Relaxed structures from a DFT study of Ba on W's site in WSe2 (P63/mmc)

They can include metastable forms and reference structures, such as a clean host or a free molecule. Learned potentials proposed many of the starting structures, and made any amorphous part.

A periodic cell (BaSe76W37, charge -1, atomic moments summing to 0.9 μB), relaxed in r2SCAN+rVV10 with forces of up to 0.12 eV/Å left:
114
Lattice="-11.5501 -8.5737 0 -13.2001 5.7158 0 -6.6001 0 -13.1509" pbc="T T T"
Se -29.309 -2.129 -11.657
Se -18.17 -4.318 -11.645
Se -8.629 0.749 -11.643
Se -16.374 3.722 -11.551
Se -24.679 -4.781 -11.526
Se -21.391 -4.789 -11.483
Se -14.939 -4.808 -11.476
Se -26.241 -1.962 -11.547
Se -13.267 -1.959 -11.53
Se -10.04 -1.999 -11.547
Se -23.047 -1.905 -11.525
Se -19.836 -1.729 -11.54
Se -16.493 -1.745 -11.549
Se -24.801 0.915 -11.526
Se -11.697 0.896 -11.541
Se -21.48 1.018 -11.526
Se -18.176 1.035 -11.527
Se -14.857 0.955 -11.54
Se -19.813 3.904 -11.478
W -14.655 -6.784 -9.863
Ba -18.129 -6.667 -9.943
W -13.252 -3.855 -9.856
W -26.312 -3.849 -9.856
W -23.044 -3.817 -9.856
W -19.816 -3.588 -9.863
W -16.516 -3.582 -9.861
W -8.453 -1.051 -9.865
W -24.687 -0.982 -9.853
W -11.647 -1.006 -9.857
W -21.459 -0.862 -9.853
W -14.859 -0.911 -9.853
W -18.16 -0.844 -9.856
W -10.089 1.813 -9.862
W -23.176 1.873 -9.854
W -16.473 1.893 -9.854
W -13.243 1.888 -9.852
W -19.828 1.975 -9.858
W -17.96 4.654 -9.866
Se -21.388 -4.79 -8.237
Se -14.939 -4.81 -8.244
Se -11.602 -4.799 -8.183
Se -26.254 -1.96 -8.167
Se -13.264 -1.959 -8.182
Se -10.031 -1.988 -8.169
Se -23.048 -1.907 -8.183
Se -16.497 -1.754 -8.163
Se -6.612 -1.808 -8.249
Se -19.83 -1.742 -8.172
Se -11.68 0.897 -8.169
Se -21.476 1.021 -8.183
Se -18.178 1.036 -8.184
Se -14.857 0.956 -8.167
Se -16.383 3.733 -8.164
Se -13.13 3.795 -8.183
Se -16.161 -7.815 -8.107
Se -18.167 -4.38 -8.118
Se -8.574 0.781 -8.122
Se -18.15 -6.668 -4.969
Se -14.844 -6.668 -4.951
Se -19.806 -3.807 -4.955
Se -16.496 -3.808 -4.957
Se -18.151 -0.951 -4.951
Se -8.251 -0.958 -4.955
Se -4.951 -0.958 -4.954
Se -19.802 1.907 -4.953
Se -9.906 1.909 -4.955
Se -11.549 -6.668 -4.936
Se -23.1 -3.806 -4.948
Se -13.199 -3.813 -4.948
Se -9.906 -3.813 -4.944
Se -21.455 -0.953 -4.945
Se -14.848 -0.952 -4.949
Se -11.552 -0.953 -4.949
Se -16.501 1.905 -4.949
Se -13.202 1.907 -4.95
Se -14.851 4.766 -4.946
W -13.201 -7.621 -3.276
W -21.451 -4.762 -3.288
W -18.15 -4.761 -3.299
W -14.852 -4.762 -3.288
W -11.552 -4.762 -3.274
W -8.248 -4.761 -3.287
W -23.1 -1.905 -3.274
W -19.8 -1.904 -3.288
W -16.499 -1.905 -3.29
W -13.201 -1.906 -3.286
W -9.9 -1.904 -3.287
W -6.6 -1.907 -3.287
W -18.152 0.954 -3.288
W -14.85 0.954 -3.286
W -11.552 0.954 -3.287
W -8.25 0.953 -3.3
W -4.951 0.953 -3.298
W -16.501 3.811 -3.286
W -13.2 3.811 -3.287
Se -14.859 -6.665 -1.625
Se -11.551 -6.669 -1.604
Se -23.101 -3.817 -1.619
Se -19.797 -3.812 -1.628
Se -16.503 -3.812 -1.627
Se -13.209 -3.808 -1.619
Se -9.895 -3.807 -1.62
Se -6.601 -3.811 -1.621
Se -18.148 -0.952 -1.626
Se -14.852 -0.952 -1.625
Se -11.551 -0.952 -1.623
Se -21.444 -0.948 -1.62
Se -8.248 -0.948 -1.629
Se -4.952 -0.949 -1.626
Se -16.502 1.905 -1.625
Se -13.2 1.907 -1.622
Se -9.897 1.903 -1.63
Se -6.602 1.907 -1.637
Se -14.85 4.758 -1.62

A periodic cell (BaSe76W37, charge +1, atomic moments summing to 0.9 μB), relaxed in r2SCAN+rVV10 with forces of up to 0.10 eV/Å left:
114
Lattice="-11.5501 -8.5737 0 -13.2001 5.7158 0 -6.6001 0 -13.1509" pbc="T T T"
Se -8.879 0.589 -11.755
Se -18.151 -4.1 -11.737
Se -29.113 -2.224 -11.742
Se -24.67 -4.789 -11.467
Se -21.365 -4.818 -11.468
Se -14.896 -4.793 -11.494
Se -10.086 -2.072 -11.502
Se -26.185 -1.976 -11.504
Se -13.275 -1.955 -11.475
Se -23.036 -1.914 -11.47
Se -19.846 -1.692 -11.513
Se -16.471 -1.698 -11.501
Se -24.778 0.894 -11.468
Se -11.779 0.876 -11.509
Se -21.471 1.005 -11.466
Se -18.172 1.041 -11.475
Se -14.864 0.96 -11.456
Se -16.344 3.683 -11.506
Se -19.806 3.927 -11.458
Ba -18.188 -6.698 -10.622
W -14.653 -6.762 -9.884
W -19.793 -3.57 -9.855
W -16.491 -3.601 -9.878
W -8.485 -1.082 -9.865
W -10.131 1.775 -9.871
W -26.31 -3.86 -9.802
W -13.242 -3.86 -9.815
W -23.031 -3.821 -9.808
W -24.679 -0.992 -9.789
W -11.655 -1.013 -9.804
W -21.455 -0.884 -9.786
W -14.854 -0.917 -9.78
W -18.166 -0.842 -9.805
W -23.161 1.852 -9.784
W -16.493 1.896 -9.776
W -13.236 1.896 -9.774
W -19.82 1.966 -9.808
W -17.928 4.665 -9.848
Se -16.368 -7.696 -8.306
Se -18.161 -4.614 -8.317
Se -8.425 0.849 -8.303
Se -21.351 -4.831 -8.234
Se -14.934 -4.817 -8.232
Se -6.609 -1.78 -8.237
Se -11.598 -4.807 -8.121
Se -13.257 -1.973 -8.121
Se -10.013 -1.98 -8.118
Se -26.307 -1.95 -8.133
Se -23.044 -1.929 -8.117
Se -19.809 -1.786 -8.113
Se -16.512 -1.814 -8.127
Se -11.651 0.887 -8.106
Se -21.454 1.01 -8.116
Se -18.19 1.03 -8.115
Se -14.863 0.955 -8.094
Se -16.403 3.765 -8.101
Se -13.118 3.807 -8.119
Se -18.15 -6.667 -4.964
Se -14.846 -6.671 -4.951
Se -19.798 -3.807 -4.956
Se -16.501 -3.808 -4.959
Se -8.252 -0.951 -4.956
Se -4.947 -0.95 -4.956
Se -19.799 1.911 -4.952
Se -9.902 1.904 -4.956
Se -11.547 -6.666 -4.926
Se -23.095 -3.804 -4.944
Se -13.195 -3.812 -4.943
Se -9.905 -3.812 -4.939
Se -21.453 -0.952 -4.94
Se -18.149 -0.95 -4.948
Se -14.849 -0.951 -4.947
Se -11.551 -0.952 -4.944
Se -16.5 1.907 -4.946
Se -13.201 1.905 -4.948
Se -14.85 4.77 -4.943
W -13.201 -7.62 -3.272
W -21.445 -4.765 -3.292
W -18.148 -4.761 -3.295
W -14.856 -4.76 -3.294
W -11.55 -4.761 -3.267
W -8.243 -4.757 -3.288
W -23.097 -1.904 -3.268
W -19.796 -1.904 -3.288
W -16.499 -1.906 -3.289
W -13.201 -1.903 -3.284
W -9.897 -1.9 -3.286
W -6.598 -1.901 -3.291
W -18.151 0.957 -3.287
W -14.849 0.955 -3.285
W -11.55 0.955 -3.286
W -8.249 0.955 -3.297
W -4.953 0.955 -3.294
W -16.502 3.812 -3.287
W -13.197 3.809 -3.29
Se -14.864 -6.659 -1.629
Se -11.55 -6.669 -1.596
Se -23.097 -3.825 -1.626
Se -19.796 -3.811 -1.627
Se -16.503 -3.81 -1.626
Se -13.216 -3.805 -1.624
Se -9.886 -3.803 -1.623
Se -6.597 -3.804 -1.622
Se -18.146 -0.951 -1.626
Se -21.436 -0.942 -1.624
Se -14.853 -0.95 -1.623
Se -11.549 -0.95 -1.621
Se -8.246 -0.946 -1.629
Se -4.951 -0.949 -1.626
Se -16.502 1.906 -1.625
Se -13.199 1.908 -1.621
Se -9.896 1.904 -1.629
Se -6.603 1.908 -1.633
Se -14.847 4.752 -1.626

A periodic cell (BaSe76W37, charge -4), relaxed in r2SCAN+rVV10:
114
Lattice="-11.5501 -8.5737 0 -13.2001 5.7158 0 -6.6001 0 -13.1509" pbc="T T T"
Se -18.165 -4.4 -11.658
Se -29.399 -2.091 -11.654
Se -8.575 0.76 -11.657
Se -16.503 -1.794 -11.556
Se -14.859 0.947 -11.553
Se -11.664 0.893 -11.552
Se -16.414 3.743 -11.553
Se -24.7 -4.792 -11.536
Se -21.404 -4.796 -11.487
Se -14.919 -4.808 -11.484
Se -26.293 -1.963 -11.549
Se -13.261 -1.956 -11.536
Se -10.016 -1.989 -11.55
Se -23.059 -1.921 -11.535
Se -19.829 -1.78 -11.548
Se -24.799 0.904 -11.534
Se -21.483 0.998 -11.535
Se -18.171 1.01 -11.534
Se -19.816 3.866 -11.486
W -14.695 -6.761 -9.864
W -26.335 -3.857 -9.867
W -13.251 -3.858 -9.866
W -23.057 -3.83 -9.867
W -19.828 -3.629 -9.865
W -16.5 -3.628 -9.865
W -8.418 -1.07 -9.865
W -24.703 -1.003 -9.867
W -11.636 -1.006 -9.867
W -21.457 -0.883 -9.867
W -18.161 -0.874 -9.868
W -14.873 -0.919 -9.869
W -10.077 1.822 -9.866
W -23.181 1.869 -9.867
W -16.468 1.891 -9.869
W -13.239 1.868 -9.868
W -19.827 1.95 -9.867
W -18.012 4.652 -9.865
Ba -18.168 -6.673 -9.847
Se -21.405 -4.795 -8.245
Se -14.918 -4.806 -8.246
Se -11.598 -4.812 -8.2
Se -26.289 -1.964 -8.184
Se -13.261 -1.955 -8.199
Se -10.018 -1.991 -8.184
Se -23.058 -1.921 -8.2
Se -19.828 -1.777 -8.186
Se -16.502 -1.79 -8.178
Se -14.859 0.947 -8.185
Se -11.667 0.893 -8.183
Se -21.482 0.998 -8.199
Se -18.17 1.01 -8.202
Se -16.411 3.74 -8.181
Se -13.149 3.781 -8.2
Se -19.816 3.864 -8.246
Se -16.187 -7.814 -8.066
Se -18.164 -4.385 -8.063
Se -8.589 0.752 -8.062
Se -18.145 -6.668 -4.972
Se -14.84 -6.667 -4.956
Se -23.097 -3.806 -4.952
Se -19.805 -3.809 -4.957
Se -16.493 -3.809 -4.961
Se -13.194 -3.812 -4.954
Se -18.149 -0.952 -4.955
Se -14.844 -0.952 -4.953
Se -11.546 -0.954 -4.957
Se -8.244 -0.959 -4.959
Se -4.947 -0.956 -4.959
Se -19.797 1.905 -4.957
Se -16.497 1.906 -4.953
Se -13.197 1.907 -4.956
Se -9.898 1.912 -4.96
Se -14.847 4.768 -4.953
Se -11.545 -6.668 -4.942
Se -9.9 -3.813 -4.95
Se -21.451 -0.953 -4.949
W -13.197 -7.62 -3.279
W -21.45 -4.761 -3.284
W -18.146 -4.76 -3.3
W -14.847 -4.761 -3.289
W -11.547 -4.762 -3.277
W -8.244 -4.762 -3.288
W -23.096 -1.905 -3.276
W -19.799 -1.905 -3.287
W -16.496 -1.908 -3.292
W -13.195 -1.906 -3.287
W -9.895 -1.905 -3.289
W -6.594 -1.907 -3.287
W -18.148 0.954 -3.289
W -14.845 0.955 -3.289
W -11.547 0.953 -3.292
W -8.245 0.952 -3.302
W -4.945 0.954 -3.298
W -16.497 3.812 -3.289
W -13.197 3.81 -3.289
Se -14.852 -6.666 -1.622
Se -11.548 -6.668 -1.605
Se -23.1 -3.814 -1.615
Se -19.794 -3.812 -1.623
Se -16.499 -3.812 -1.623
Se -13.202 -3.809 -1.618
Se -9.892 -3.808 -1.618
Se -6.596 -3.811 -1.619
Se -18.144 -0.953 -1.625
Se -14.848 -0.952 -1.626
Se -11.546 -0.951 -1.623
Se -21.443 -0.949 -1.616
Se -8.244 -0.949 -1.628
Se -4.945 -0.949 -1.623
Se -16.496 1.906 -1.624
Se -13.195 1.905 -1.62
Se -9.894 1.902 -1.629
Se -6.597 1.907 -1.635
Se -14.846 4.76 -1.619

A periodic cell (BaSe76W37, charge -3, atomic moments summing to 0.7 μB), relaxed in r2SCAN+rVV10:
114
Lattice="-11.5501 -8.5737 0 -13.2001 5.7158 0 -6.6001 0 -13.1509" pbc="T T T"
Se -18.16 -4.379 -11.62
Se -29.377 -2.088 -11.623
Se -10.027 -1.994 -11.554
Se -19.829 -1.757 -11.551
Se -16.497 -1.772 -11.553
Se -8.593 0.754 -11.626
Se -11.681 0.893 -11.551
Se -14.857 0.954 -11.556
Se -16.401 3.74 -11.552
Se -24.693 -4.784 -11.537
Se -21.394 -4.796 -11.48
Se -14.913 -4.8 -11.483
Se -26.273 -1.959 -11.548
Se -13.261 -1.953 -11.537
Se -23.049 -1.916 -11.535
Se -24.797 0.906 -11.536
Se -21.481 1.009 -11.536
Se -18.173 1.021 -11.534
Se -19.814 3.876 -11.483
W -14.68 -6.756 -9.862
W -26.326 -3.853 -9.865
W -13.244 -3.851 -9.865
W -23.055 -3.826 -9.865
W -19.814 -3.606 -9.863
W -16.495 -3.615 -9.863
W -8.427 -1.071 -9.863
W -24.692 -0.994 -9.866
W -11.639 -1.008 -9.865
W -21.458 -0.875 -9.866
W -18.164 -0.862 -9.866
W -14.862 -0.908 -9.867
W -10.083 1.81 -9.862
W -23.18 1.869 -9.866
W -16.467 1.889 -9.867
W -13.249 1.885 -9.866
W -19.828 1.957 -9.865
W -18 4.658 -9.863
Ba -18.162 -6.674 -9.843
Se -21.396 -4.794 -8.246
Se -14.91 -4.799 -8.243
Se -11.596 -4.81 -8.196
Se -26.268 -1.96 -8.182
Se -13.262 -1.952 -8.195
Se -10.029 -1.998 -8.177
Se -23.049 -1.915 -8.196
Se -19.829 -1.753 -8.179
Se -16.495 -1.767 -8.177
Se -11.685 0.892 -8.179
Se -21.481 1.009 -8.195
Se -18.171 1.022 -8.198
Se -14.858 0.954 -8.178
Se -16.398 3.737 -8.179
Se -13.143 3.789 -8.194
Se -19.814 3.873 -8.244
Se -16.163 -7.812 -8.093
Se -18.159 -4.363 -8.096
Se -8.607 0.747 -8.089
Se -18.149 -6.667 -4.969
Se -14.84 -6.667 -4.952
Se -19.807 -3.806 -4.954
Se -16.494 -3.807 -4.957
Se -18.152 -0.952 -4.952
Se -11.551 -0.954 -4.952
Se -8.25 -0.96 -4.955
Se -4.95 -0.958 -4.956
Se -19.802 1.905 -4.952
Se -9.906 1.91 -4.955
Se -11.547 -6.667 -4.935
Se -23.1 -3.804 -4.945
Se -13.196 -3.813 -4.947
Se -9.905 -3.814 -4.943
Se -21.455 -0.951 -4.943
Se -14.847 -0.951 -4.95
Se -16.501 1.905 -4.949
Se -13.201 1.909 -4.949
Se -14.849 4.768 -4.947
W -13.2 -7.62 -3.274
W -21.451 -4.761 -3.284
W -18.149 -4.76 -3.298
W -14.85 -4.761 -3.286
W -11.55 -4.761 -3.271
W -8.248 -4.761 -3.282
W -23.098 -1.904 -3.27
W -19.8 -1.903 -3.284
W -16.499 -1.905 -3.288
W -13.199 -1.905 -3.284
W -9.9 -1.904 -3.285
W -6.598 -1.907 -3.286
W -18.151 0.954 -3.286
W -14.849 0.955 -3.285
W -11.551 0.953 -3.287
W -8.249 0.953 -3.3
W -4.949 0.953 -3.297
W -16.5 3.811 -3.285
W -13.199 3.812 -3.284
Se -14.86 -6.667 -1.62
Se -11.551 -6.668 -1.6
Se -23.099 -3.816 -1.612
Se -19.796 -3.812 -1.623
Se -16.503 -3.812 -1.624
Se -13.207 -3.807 -1.614
Se -9.895 -3.805 -1.613
Se -6.599 -3.81 -1.616
Se -18.147 -0.953 -1.622
Se -14.852 -0.951 -1.622
Se -11.549 -0.951 -1.619
Se -21.443 -0.949 -1.611
Se -8.248 -0.948 -1.626
Se -4.951 -0.948 -1.623
Se -16.502 1.905 -1.621
Se -13.199 1.906 -1.618
Se -9.896 1.902 -1.627
Se -6.601 1.907 -1.636
Se -14.852 4.758 -1.616

A periodic cell (BaSe36W17, charge +1, net moment 1 μB), relaxed in HSE06:
54
Lattice="9.9001 0 0 4.95 8.5737 0 0 0 13.1509" pbc="T T T"
Se 2.173 0.668 1.436
Se 7.726 0.651 1.427
Se 9.919 4.412 1.443
Se 4.955 0.927 1.576
Se 8.301 6.698 1.607
Se 11.524 6.696 1.577
Se 3.259 3.785 1.706
Se 6.644 3.781 1.724
Se 4.945 6.72 1.729
Ba 9.883 1.897 2.655
W 3.449 1.834 3.344
W 6.435 1.82 3.349
W 4.93 4.744 3.349
W 8.246 4.92 3.325
W 11.569 4.923 3.34
W 6.739 7.537 3.323
W 13.042 7.518 3.348
W 9.909 7.626 3.33
Se 1.751 0.888 4.917
Se 8.135 0.883 4.914
Se 6.649 3.79 4.949
Se 9.898 3.933 4.923
Se 4.957 6.717 4.946
Se 3.252 3.783 4.964
Se 4.941 0.913 5.092
Se 8.293 6.691 5.057
Se 11.509 6.676 5.089
Se 3.296 1.902 8.199
Se 6.603 1.901 8.197
Se 9.9 1.904 8.202
Se 4.95 4.761 8.188
Se 8.253 4.758 8.197
Se 11.546 4.758 8.198
Se 6.599 7.625 8.198
Se 9.9 7.622 8.201
Se 13.199 7.624 8.197
W 4.957 0.959 9.846
W 3.309 3.816 9.843
W 6.601 3.815 9.841
W 4.955 6.668 9.84
W 8.255 6.671 9.844
W 11.556 6.671 9.844
W 1.653 0.959 9.854
W 8.257 0.957 9.852
W 9.905 3.814 9.853
Se 3.305 1.91 11.493
Se 6.596 1.91 11.492
Se 9.898 1.905 11.51
Se 4.951 4.762 11.496
Se 8.24 4.763 11.492
Se 11.558 4.764 11.492
Se 6.596 7.61 11.491
Se 9.9 7.618 11.493
Se 13.203 7.612 11.491

A periodic cell (BaSe36W17, charge -1, net moment 1 μB), relaxed in HSE06:
54
Lattice="9.9001 0 0 4.95 8.5737 0 0 0 13.1509" pbc="T T T"
Se 1.99 0.771 1.471
Se 7.966 0.788 1.49
Se 4.981 0.929 1.539
Se 9.915 4.204 1.474
Se 8.306 6.701 1.615
Se 11.538 6.713 1.551
Se 3.229 3.772 1.691
Se 6.643 3.799 1.693
Se 4.956 6.698 1.694
Ba 9.934 1.928 3.211
W 3.482 1.805 3.3
W 6.454 1.822 3.298
W 4.922 4.736 3.298
W 8.267 4.902 3.295
W 11.551 4.961 3.3
W 13.059 7.541 3.295
W 6.728 7.563 3.289
W 9.939 7.651 3.297
Se 3.234 3.775 4.905
Se 6.643 3.799 4.898
Se 4.96 6.701 4.895
Se 8.301 6.703 4.98
Se 11.54 6.715 5.046
Se 1.936 0.803 5.068
Se 8.021 0.819 5.052
Se 4.983 0.926 5.059
Se 9.914 4.138 5.076
Se 3.313 1.913 8.213
Se 6.613 1.913 8.212
Se 9.913 1.912 8.206
Se 4.961 4.77 8.203
Se 8.258 4.769 8.211
Se 11.564 4.77 8.211
Se 6.609 7.626 8.212
Se 9.91 7.628 8.215
Se 13.214 7.629 8.21
W 1.666 0.964 9.863
W 4.967 0.966 9.863
W 8.269 0.965 9.862
W 3.321 3.824 9.86
W 6.611 3.823 9.861
W 9.917 3.822 9.861
W 4.965 6.674 9.861
W 8.263 6.678 9.861
W 11.569 6.679 9.86
Se 3.313 1.914 11.512
Se 6.614 1.914 11.512
Se 9.912 1.913 11.518
Se 4.962 4.769 11.519
Se 8.257 4.769 11.51
Se 11.566 4.77 11.509
Se 6.608 7.624 11.511
Se 9.912 7.625 11.509
Se 13.214 7.626 11.511

A periodic cell (BaSe36W17, charge -3, net moment 1 μB), relaxed in HSE06:
54
Lattice="9.9001 0 0 4.95 8.5737 0 0 0 13.1509" pbc="T T T"
Se 1.913 0.793 1.478
Se 8.018 0.822 1.488
Se 4.974 0.924 1.548
Se 9.891 4.131 1.478
Se 8.269 6.689 1.617
Se 11.535 6.716 1.56
Se 3.229 3.773 1.693
Se 6.606 3.803 1.672
Se 4.944 6.676 1.672
W 3.429 1.777 3.283
W 6.479 1.841 3.282
Ba 9.916 1.92 3.312
W 4.922 4.746 3.284
W 8.245 4.863 3.284
W 11.499 4.938 3.283
W 6.672 7.567 3.287
W 9.921 7.643 3.283
W 13.095 7.552 3.286
Se 3.228 3.772 4.874
Se 6.607 3.802 4.893
Se 4.943 6.673 4.901
Se 4.975 0.923 5.016
Se 8.271 6.688 4.95
Se 11.534 6.713 5.007
Se 1.932 0.782 5.108
Se 8 0.81 5.098
Se 9.891 4.152 5.108
Se 3.301 1.905 8.205
Se 6.601 1.904 8.204
Se 9.901 1.905 8.2
Se 4.949 4.761 8.196
Se 8.244 4.761 8.204
Se 11.552 4.762 8.203
Se 6.596 7.617 8.205
Se 9.898 7.62 8.206
Se 13.202 7.622 8.201
W 1.655 0.955 9.858
W 4.955 0.957 9.859
W 8.257 0.957 9.858
W 3.308 3.815 9.859
W 6.597 3.813 9.859
W 9.904 3.815 9.857
W 4.952 6.665 9.858
W 8.25 6.669 9.858
W 11.556 6.671 9.857
Se 3.301 1.904 11.514
Se 6.603 1.903 11.515
Se 9.901 1.905 11.516
Se 4.949 4.761 11.521
Se 8.246 4.76 11.511
Se 11.552 4.763 11.511
Se 6.596 7.616 11.512
Se 9.899 7.617 11.51
Se 13.201 7.62 11.512

A periodic cell (BaSe36W17, charge -2, net moment 2 μB), relaxed in HSE06 with forces of up to 0.11 eV/Å left:
54
Lattice="9.9001 0 0 4.95 8.5737 0 0 0 13.1509" pbc="T T T"
Se 1.932 0.789 1.478
Se 7.98 0.798 1.486
Se 9.899 4.144 1.485
Se 4.961 0.924 1.554
Se 8.29 6.692 1.586
Se 11.526 6.698 1.561
Se 3.256 3.787 1.683
Se 6.631 3.798 1.674
Se 4.952 6.702 1.673
W 3.426 1.81 3.284
W 6.472 1.837 3.285
Ba 9.907 1.91 3.284
W 4.943 4.76 3.285
W 8.255 4.901 3.287
W 11.529 4.919 3.286
W 13.081 7.545 3.284
W 6.719 7.555 3.282
W 9.911 7.632 3.285
Se 3.257 3.786 4.887
Se 6.63 3.797 4.896
Se 4.954 6.703 4.897
Se 4.961 0.922 5.016
Se 8.287 6.696 4.984
Se 11.528 6.697 5.01
Se 1.934 0.789 5.086
Se 7.981 0.798 5.083
Se 9.899 4.141 5.09
Se 3.301 1.906 8.207
Se 6.599 1.905 8.207
Se 9.901 1.905 8.203
Se 4.949 4.763 8.198
Se 8.246 4.762 8.205
Se 11.551 4.763 8.203
Se 6.597 7.62 8.207
Se 9.898 7.622 8.208
Se 13.201 7.622 8.204
W 1.655 0.957 9.86
W 4.954 0.959 9.861
W 8.256 0.958 9.859
W 3.308 3.816 9.859
W 6.598 3.816 9.859
W 9.905 3.816 9.858
W 4.952 6.666 9.859
W 8.25 6.67 9.859
W 11.556 6.671 9.858
Se 3.3 1.905 11.515
Se 6.601 1.905 11.515
Se 9.9 1.906 11.516
Se 4.949 4.762 11.52
Se 8.247 4.761 11.511
Se 11.552 4.763 11.512
Se 6.597 7.618 11.513
Se 9.9 7.618 11.511
Se 13.201 7.62 11.512

A periodic cell (BaSe36W17, net moment 2 μB), relaxed in HSE06:
54
Lattice="9.9001 0 0 4.95 8.5737 0 0 0 13.1509" pbc="T T T"
Se 2.092 0.676 1.44
Se 9.887 4.352 1.44
Se 7.86 0.723 1.45
Se 4.978 0.924 1.548
Se 8.301 6.707 1.596
Se 11.534 6.719 1.558
Se 3.205 3.754 1.702
Se 6.618 3.787 1.7
Se 4.938 6.674 1.706
Ba 9.93 1.932 2.886
W 3.471 1.78 3.321
W 6.453 1.82 3.315
W 4.907 4.719 3.317
W 8.232 4.895 3.302
W 11.531 4.964 3.316
W 6.701 7.539 3.304
W 13.065 7.536 3.313
W 9.926 7.643 3.305
Se 3.213 3.762 4.92
Se 6.627 3.791 4.92
Se 4.946 6.68 4.919
Se 1.826 0.846 4.983
Se 8.121 0.873 4.964
Se 9.898 4.03 4.99
Se 8.288 6.694 5.003
Se 4.98 0.91 5.076
Se 11.53 6.716 5.063
Se 3.298 1.903 8.201
Se 6.602 1.903 8.2
Se 9.899 1.904 8.2
Se 4.947 4.76 8.191
Se 8.248 4.759 8.2
Se 11.548 4.761 8.2
Se 6.597 7.62 8.201
Se 9.898 7.619 8.204
Se 13.201 7.622 8.2
W 4.956 0.957 9.85
W 3.308 3.815 9.848
W 6.599 3.815 9.847
W 4.953 6.665 9.847
W 8.252 6.67 9.849
W 11.556 6.672 9.849
W 1.653 0.957 9.853
W 8.257 0.958 9.853
W 9.904 3.814 9.852
Se 3.303 1.906 11.497
Se 6.598 1.907 11.498
Se 9.9 1.905 11.508
Se 4.948 4.76 11.503
Se 8.241 4.761 11.496
Se 11.555 4.763 11.496
Se 6.595 7.613 11.496
Se 9.899 7.618 11.497
Se 13.202 7.615 11.497

A periodic cell (BaSe36W17, charge -1, net moment 3 μB), relaxed in HSE06:
54
Lattice="9.9001 0 0 4.95 8.5737 0 0 0 13.1509" pbc="T T T"
Se 1.935 0.794 1.485
Se 7.973 0.799 1.482
Se 9.901 4.146 1.494
Se 4.954 0.93 1.573
Se 8.28 6.698 1.599
Se 11.534 6.702 1.579
Se 3.272 3.795 1.672
Se 6.626 3.799 1.665
Se 4.949 6.705 1.677
W 3.402 1.82 3.286
W 6.49 1.83 3.276
Ba 9.886 1.895 3.282
W 4.946 4.76 3.285
W 8.261 4.881 3.281
W 11.527 4.893 3.283
W 6.708 7.57 3.289
W 9.91 7.631 3.284
W 13.081 7.563 3.293
Se 3.271 3.796 4.897
Se 6.63 3.794 4.893
Se 4.952 6.699 4.903
Se 4.967 0.928 4.993
Se 8.287 6.684 4.97
Se 11.528 6.688 4.992
Se 1.935 0.79 5.077
Se 7.979 0.792 5.086
Se 9.903 4.141 5.084
Se 3.301 1.906 8.21
Se 6.599 1.907 8.211
Se 9.901 1.905 8.205
Se 4.949 4.762 8.203
Se 8.246 4.762 8.21
Se 11.552 4.763 8.209
Se 6.598 7.619 8.21
Se 9.898 7.62 8.21
Se 13.201 7.621 8.209
W 1.655 0.958 9.86
W 4.955 0.958 9.86
W 8.258 0.959 9.86
W 3.308 3.817 9.86
W 6.6 3.817 9.86
W 9.905 3.815 9.859
W 4.954 6.668 9.859
W 8.252 6.672 9.859
W 11.556 6.673 9.859
Se 3.301 1.906 11.511
Se 6.6 1.906 11.51
Se 9.9 1.906 11.514
Se 4.949 4.763 11.516
Se 8.247 4.762 11.509
Se 11.552 4.764 11.509
Se 6.597 7.618 11.509
Se 9.899 7.619 11.509
Se 13.202 7.62 11.508

A periodic cell (BaSe36W17, charge +1, net moment 1 μB), relaxed in DD-RSH-CAM:
54
Lattice="9.9001 0 0 4.95 8.5737 0 0 0 13.1509" pbc="T T T"
Se 7.722 0.649 1.421
Se 2.178 0.667 1.431
Se 9.921 4.416 1.438
Se 4.956 0.927 1.57
Se 8.3 6.697 1.605
Se 11.524 6.696 1.572
Se 3.26 3.786 1.7
Se 6.642 3.781 1.719
Se 4.944 6.718 1.724
Ba 9.883 1.897 2.655
W 3.448 1.837 3.347
W 8.246 4.915 3.325
W 11.57 4.921 3.342
W 6.735 7.54 3.323
W 13.045 7.518 3.349
W 9.909 7.627 3.33
W 6.436 1.823 3.351
W 4.928 4.743 3.351
Se 1.752 0.888 4.926
Se 8.135 0.883 4.924
Se 9.898 3.933 4.933
Se 3.253 3.783 4.973
Se 6.649 3.791 4.956
Se 4.958 6.716 4.953
Se 4.941 0.914 5.096
Se 8.292 6.691 5.059
Se 11.51 6.676 5.093
Se 3.296 1.902 8.194
Se 6.603 1.901 8.192
Se 9.899 1.904 8.198
Se 4.949 4.761 8.182
Se 8.253 4.758 8.192
Se 11.546 4.758 8.193
Se 6.599 7.625 8.194
Se 9.9 7.622 8.197
Se 13.199 7.624 8.192
W 4.957 0.959 9.845
W 3.31 3.816 9.842
W 6.601 3.816 9.84
W 4.956 6.668 9.839
W 8.255 6.671 9.842
W 11.556 6.671 9.843
W 1.653 0.959 9.854
W 8.257 0.957 9.851
W 9.905 3.814 9.852
Se 3.305 1.91 11.496
Se 6.596 1.91 11.495
Se 9.898 1.905 11.513
Se 4.95 4.761 11.5
Se 8.24 4.763 11.494
Se 11.557 4.764 11.494
Se 6.596 7.61 11.494
Se 9.899 7.617 11.496
Se 13.203 7.612 11.493
